First-principles data

[GFN1-xTB (tight binding)] Si₆C₅Ge [Cm], S incorporated on the C sublattice (site 3 of 5), 1-in-15 replacement: average DOS within approximately ±0.4 eV of the Fermi level = 0.108 states/eV per atom
[MACE-MPA-0 (machine-learned potential)] SnGeO₄ [Cmmm]: bulk modulus = 190 GPa
[optB88-vdW] CsCl-type TiZn, (110) surface plane, slab thickness = 6.6 Å: γ_surf = 1.94 J/m²
[PBE] Nb2CN [Pnnm]: average DOS within approximately ±0.4 eV of the Fermi level = 0.416 states/eV per atom, mixing enthalpy with respect to P63/mmc NbN and P63/mmc NbC = -16.74 meV atom⁻¹
[r2SCAN] Fe₃CoB₄ [Pm] (remark: doubtful: it includes the strain energy of another functional's geometry): formation energy = -0.23 eV per atom
[MACE-MPA-0 (machine-learned potential)] Mg₃H₂Cl₄ [I4/mmm], (100) surface plane, slab thickness = 10.9 Å: γ_surf = 0.12 J/m²
[rev-vdW-DF2] GeSnSTe [Amm2], nanosheet, 2-layer (remark: doubtful): ionization energy = 4.55 eV
[rev-vdW-DF2] WMoTe₄ [P6̄m2], neutral vacant Te site (next to 3 Mo), supercell size: 24 atoms, reference: pure elements (remark: doubtful): ΔE_f = 2.90 eV
[PBE+rVV10L+U] Cr₂Br₃Cl₃, nanosheet (remark: doubtful): E_vac − E_CBM = 4.56 eV
[LDA] TiCoNiSi₆ [P3m1], neutral vacant Ti site, supercell size: 36 atoms, reference: pure elements (remark: doubtful: it includes the strain energy of another functional's geometry): ΔE_f = 3.19 eV
[PBE] marcasite-type ruthenium diantimonide, (010) surface plane, slab thickness = 6.7 Å (remark: doubtful: it includes the strain energy of another functional's geometry): γ_surf = 1.11 J/m²
[HSE06@PBE] rock salt rubidium fluoride, (001) surface plane, slab thickness = 16.8 Å: theoretical direct gap E_g,dir = 6.874 eV; vs expt.: bulk RbF (Fm-3m): band gap 10.0 eV (approximate value)
[PBE] KNa₂Cl₃ [Immm]: CBM effective mass = 0.42 m0
[LDA] HfTiSi₂ [Pmc2₁], neutral vacant Hf site (site 1 of 2), supercell size: 32 atoms, reference: pure elements: ΔE_f = 3.86 eV
[r2SCAN] Ga₃InN₄ [Cm]: ρ = 6.346 g/cm3, mean nearest-neighbour (NN) spacing = 1.966 Å, a = 22.07 Å, lattice parameter b = 3.271 Å, unit-cell parameter c = 5.701 Å, β angle of the conventional unit cell = 104.8 °
[r2SCAN] theta-Al₂Cu [I4/mcm], (100) surface plane, slab thickness = 12.2 Å: γ_surf = 1.48 J/m²
[HSE06@PBE] AlCl3, neutral Al-on-Cl antisite in a sheet, 32-atom cell (remark: doubtful): ionization energy = 5.55 eV
[MACE-MPA-0+D3(BJ) (machine-learned potential)] Y2TaSbO8 [P2]: transverse elastic wave velocity in the polycrystal = 3.143 km/s, Debye temperature from elastic wave velocities = 447.8 K
[r²SCAN+D3(BJ)] Mg3RuC4 [Immm], (100) surface, 6.8 Å film: theoretical energy gap = 0.00 eV
[PBE] TiMo₃N₄ [P6₃/mmc], neutral Mo-on-Ti antisite, supercell of 32 atoms: average DOS within approximately ±0.4 eV of the Fermi level = 0.473 states/eV per atom
[PBE] HfGeO4 [Pc]: bulk modulus = 199 GPa; vs expt.: HfGeO4 (I41/a): bulk modulus 242 GPa
[PBEsol] TaSi2C3 [P3m1], Nb substituting for Ta (site 2 of 2), 1 in 8: average DOS within approximately ±0.4 eV of the Fermi level = 0.216 states/eV per atom
[rSCAN] ferroelectric orthorhombic hafnium oxide, (100) surface plane, slab thickness = 7.8 Å: ionization energy = 7.52 eV
[LDA] WZ aluminum arsenide, (101̄0) surface plane, slab thickness = 10.5 Å: ionization energy = 5.54 eV; vs expt.: AlAs (F-43m): ionisation energy 6 eV
[r²SCAN+D3(BJ)] In₂SeS [R3m] (remark: doubtful: it includes the strain energy of another functional's geometry): formation energy = -0.70 eV per atom
[PBE+D3(BJ)] ZrSn3O8 [I-42m]: formation energy = -2.06 eV per atom
[MACE-MPA-0+D3(BJ) (machine-learned potential)] Li5NbO5 [C2/m], Zn substituting for Li (site 2 of 3), 1 in 15: energy of substitution = 2.20 eV
[PBE] FePt₂Ni [P4/mmm], (110) surface plane, slab thickness = 7.7 Å: mean nearest-neighbour (NN) spacing = 2.619 Å, film thickness measured between the outermost atomic centers = 5.692 Å, min. internuclear distance = 2.602 Å
[HSE06@PBE] β-GaS [P63/mmc], sheet, 2 layers: theoretical energy gap = 2.82 eV; vs expt.: GaS (beta-GaS, hexagonal layered, P63/mmc): band gap 2.44 eV (few layers, 10.3 nm, spectroscopic imaging ellipsometry)
[HSE06] titanium dioxide(B) [C2/m]: theoretical direct gap E_g,dir = 4.591 eV; vs expt.: TiO2 (anatase, I41/amd): smallest direct gap 3.5 eV
[PET-MAD-S 1.6 (machine-learned potential)] LiAg₂Cd [Fm3̄m]: atomic volume = 17.5 Å3/atom
[HSE06@PBE] Ga₃Al₂PAs₄ [Cm], neutral O interstitial, supercell of 30 atoms: theoretical max. energy gap near E_F = 1.820 eV, theoretical E_LUMO − E_HOMO = 1.820 eV